First-principles data

We ran G0W0 with the Bethe-Salpeter equation (from r2SCAN) on Hg2Mo2O7 (P2/c) (remark: estimated for the indirect exciton, with the direct one at 3.47 eV) and found that its computed optical bandgap at the G0W0/BSE level is 3.33 eV.
When AgCd2GaS4 (Pmn21) is calculated with G0W0 with the Wannier-Mott model (from r2SCAN) (remark: with the binding by the Wannier-Mott model), the computed optical bandgap at the G0W0/BSE level is 2.39 eV and the lowest direct exciton energy (G0W0+BSE) is 2.39 eV. In experiments on it, the band gap is 2.28 eV (single crystal, 297 K, optical absorption edge).
We ran G0W0 with the Bethe-Salpeter equation (from r2SCAN) on Sr$_4$Ba$_3$O$_7$ (C2/m) and found that its computed optical bandgap at the G0W0/BSE level is 4.26 eV, its lowest direct exciton energy (G0W0+BSE) is 4.27 eV and its computed binding energy of the exciton associated with the optical gap is 0.51 eV.
When Al7BN8 (Cm) is calculated with G0W0 with the Bethe-Salpeter equation (from r2SCAN), the computed optical bandgap at the G0W0/BSE level is 5.56 eV and the computed binding energy of the exciton associated with the optical gap is 0.27 eV.